DFT results

Ir2EuBaGe6 in Amm2, orthorhombic by r2SCAN+SOC -> magnetic moment per atom 0.67 μ_B/atom
Pb3Si5 in R3m, rhombohedral by HSE -> volume per atom 26.9 Å³ per atom
In2ZnTi in P4/mmm, tetragonal, using the ScZnIn2 cell parameters by PBEsol+DMFT -> largest lasting magnetic moment of any d shell in the paramagnetic regime 0.226 μB, max. instantaneous d moment 1.730 μB, ratio of the quasiparticle effective mass to the band mass 1.236
MgSr2As2 in Cmc21, orthorhombic by r2SCAN+rVV10 (remark: doubtful: it includes the strain energy of another functional's geometry) -> E_form -1.28 eV/atom
cubic TaKO3, uniaxial [111] strain of -2% by rev-vdW-DF2 -> calculated E_gap 2.09 eV [measured: unstrained TaKO3 (perovskite, Pm-3m): band gap 3.5 eV]
AuVZr in P4/nmm, tetragonal, P = 2.5 GPa by GGA-PBEsol -> min. optical phonon freq. at Γ (imag. as negative) 69.14 cm-1
FeInCaF6 in P312, trigonal by GGA-PBEsol (remark: doubtful) -> unit cell dimension c 5.493 Å
Ag2SiSn in P4/mmm by GGA-PBEsol -> D(E) averaged from about 0.2 eV below to about 0.2 eV above EF 0.353 states/eV per atom, polarization-averaged intraband plasma energy 8.393 eV, ab-plane unscreened plasma frequency 8.716 eV, ħω_p,c 7.706 eV, orientationally averaged ρλ figure of merit 8.868 10⁻¹⁶ Ω m², in-plane ρλ product 8.184 10⁻¹⁶ Ω m²
ZnSn5S3Se3 in R3, rhombohedral, using the Cd5ZnS3Se3 cell parameters by r²SCAN -> mean nearest-neighbour distance 2.497 Å, ⟨d⟩ from the Sn site to its 4 NNs 2.737 Å
Mo4IrRh3 in I4/mmm by GGA-PBEsol -> aggregate compressional wave velocity VP 6.469 km s⁻¹, isotropic aggregate VS 3.649 km s⁻¹, Debye temperature (elastic) 497.6 K
Sn3SiGe4 in Amm2 by SCAN -> D(E) averaged from about 0.2 eV below to about 0.2 eV above EF 0.061 states/eV per atom
YAgSSe in R3m, rhombohedral by HISS -> calculated E_gap 3.16 eV
Pd2ScSi2 in I4/mmm, tetragonal by r²SCAN -> E_form -0.86 eV/atom
CuPtSr2 in R3m, rhombohedral by HSE -> min. optical phonon freq. at Γ (imag. as negative) 76.64 cm-1
Pd2Ta in Immm, orthorhombic, -2.25% strain along [001], no Poisson relaxation by HSE (remark: without LO-TO splitting) -> maximum zone-center phonon frequency (no LO-TO splitting) 225 cm-1
CdCa2S3 in Immm, orthorhombic by vdW-DF3-opt2 -> volume per atom 23.1 Å³ per atom
V2NSb in P63/mmc, hexagonal by MS-PBEl -> D(E) averaged from about 0.2 eV below to about 0.2 eV above EF 1.048 states/eV per atom
beta-V2O5 in P21/m, monoclinic by rVV10 -> volume per atom 11.6 Å³ per atom [measured: V2O5 (Pmmn): volume 12.80 Å³/atom (292 K, diffraction)]
half-Heusler IrTiAs in F-43m, cubic, P = 4 GPa by LDA (remark: without LO-TO splitting) -> maximum zone-center phonon frequency (no LO-TO splitting) 264 cm-1
HgAu2GeTe4 in I-42m, tetragonal by MVS (remark: doubtful: so small a gap may close between the k-points) -> calculated E_gap 0.05 eV
Cu2FeCa3O6 in C2/m, monoclinic by PET-OMat-S (machine-learned potential) -> volume per atom 12.2 Å³ per atom
B5N2P2As in Cm, monoclinic by HISS -> calculated E_gap 1.31 eV
WTi3CN3 in P4/mmm, tetragonal by r²SCAN -> volume per atom 9.7 Å³ per atom
SnBaO2 in Pmmn, orthorhombic by WC -> volume per atom 23.5 Å³ per atom